Calculated properties

| Formula | Space group | System | Functional | Theoretical band gap by G0W0 [eV] | measured |
|---|---|---|---|---|---|
| AlTlI4 | No. 11 | - | G₀W₀@r2SCAN | 4.73 | - |
| YOF | No. 166 | - | G₀W₀@r2SCAN | 7.38 | band gap 7.2 eV (powder) |
| SnGaLiO4 | No. 91 | - | G₀W₀@r2SCAN | 4.89 | - |
| Hg3In2Ga4S12 | I-4 | - | G₀W₀@r2SCAN | 2.72 | - |
| ReBiPbO7 | No. 148 | - | G₀W₀@r2SCAN | 2.92 | - |
| InZn2LiO4 | No. 82 | - | G₀W₀@r2SCAN | 3.12 | - |
| YOCl | No. 166 | - | G₀W₀@r2SCAN | 6.72 | - |
| defect chalcopyrite Ga2ZnSe4 | - | atoms: as cut | G₀W₀@r2SCAN | 2.95 | band gap 2.2 eV (defect chalcopyrite, 298 K, approximate) |
| BiO2 | No. 15 | - | G₀W₀@r2SCAN | 2.51 | optical gap 2.0 eV (monoclinic, powder, UV-Vis diffuse reflectance) |
| PbS2O6F2 | No. 147 | - | G₀W₀@r2SCAN | 7.31 | - |
| Rb2B9C2N7 | No. 38 | against: water | G₀W₀@r2SCAN | 2.72 | - |
| Al2SeS | No. 10 | - | G₀W₀@r2SCAN | 2.60 | - |
| stibioclaudetite (SbAsO3) | - | - | G₀W₀@r2SCAN | 5.12 | - |
| Zn4PbCl12 | No. 149 | - | G₀W₀@r2SCAN | 3.54 | - |
| SiC | No. 58 | - | G₀W₀@r2SCAN | 3.61 | SiC (4H, P63mc): band gap 3.26 eV (300 K) |
| Nb2O4BrCl | P-1 | - | G₀W₀@r2SCAN | 3.40 | - |
| SbO5As | No. 19 | - | G₀W₀@r2SCAN | 5.04 | - |
| TlBiO8N2 | No. 17 | - | G₀W₀@r2SCAN | 2.94 | - |
| MoWO6 | No. 4 | - | G₀W₀@r2SCAN | 3.28 | - |
| InOCl | No. 59 | - | G₀W₀@r2SCAN | 4.55 | - |
| ilmenite-type SnZnO3 | - | - | G₀W₀@r2SCAN | 3.80 | optical gap 3.7 eV (at an unstated temperature, by optical absorption) |
| defect chalcopyrite Ga2ZnS4 | - | - | G₀W₀@r2SCAN | 4.03 | - |
| LiMgI3 | P-31m | - | G₀W₀@r2SCAN | 5.47 | - |